Computed values

SrTa4Ru5 (P4/mmm) by r²SCAN (remark: the magnetic order is undecided) → highest magnetic moment on any atom 0.46 μ_B, net magnetization 0.11 T, magnitude of the spin polarization at the Fermi level 25 %, energetic preference for ferromagnetism over the lowest-lying alternative ordering 1 meV per magnetic atom
GaCaN (P4/nmm) by r²SCAN+rVV10 → ρ_calc 4.37 g/cm^3, signed distance to the hull of all other phases (positive above) -11 meV atom⁻¹, cohesive energy 4.25 eV atom⁻¹, density of states at the Fermi level 0.14 per eV per atom [experimental value: GaCaN (phase not stated): density = 4.29 g/cm³ (tetragonal)]
Hf2Zr7N10 (R-3m) by r²SCAN → ΔHf -1.79 eV atom⁻¹
HfZnTe (P4/nmm) by GGA-PBEsol → modulus of rigidity (G) 34 GPa, tensile modulus 92 GPa
Pd6Ge2Te (Pnma), (011) surface by r²SCAN → Ead (intact H2, r2SCAN) -0.30 eV
In2CdSiP4 (110) (I-42m) by r²SCAN+rVV10 → γ_surf 0.90 J/m^2
KSi8As3 (P2_1/m) by r²SCAN → ΔHf -0.16 eV atom⁻¹
SrGa2Te4 (I422) by HSE → calculated E_gap 0.92 eV [experimental value: SrGa2Te4 (I4/mcm): band gap = 0.93 eV (powder, 295 K, diffuse reflectance)]
PtBeBr6 (P1), Li at the Be position (Li_Be) by the study of a defect (r²SCAN+rVV10, against HSE06's band edges) → dopant formation energy at mid-gap 0.68 eV
Ca3CdF8 (Pm-3m) by r²SCAN+U, scaled to measurement → Mn²⁺ emission energy (r2SCAN+U) 2.37 eV
Cd4Cs5As2Te2Br3 (P4/mmm) by r²SCAN → volume 36.5 Å^3/atom
Ta2WC3 (P63mc), (20-21) surface by GGA-PBEsol → γ_surf 3.22 J/m^2
Sr5N3 (C2/m) by r²SCAN+rVV10 (remark: the magnetic order is undecided) → magnetization M 0.06 Bohr magnetons per atom
Cr2C6SbTe2 (P-6m2) by SCAN → highest magnetic moment on any atom 3.29 μ_B, net magnetization 0.00 T, magnitude of the spin polarization at the Fermi level 0.00 %, energetic preference for ferromagnetism over the lowest-lying alternative ordering -128 meV per magnetic atom
aluminum arsenate (AlAsO4) (C222_1) by r²SCAN → ρ_calc 3.03 g/cm^3, signed distance to the hull of all other phases (positive above) 12 meV atom⁻¹, cohesive energy 5.13 eV atom⁻¹ [experimental value: AlAsO4 (trigonal, P3121): density = 3.36 g/cm³ (293 K, X-ray density)]
blue gold (In2Au), (110) surface plane by r²SCAN → γ_surf 0.69 J/m^2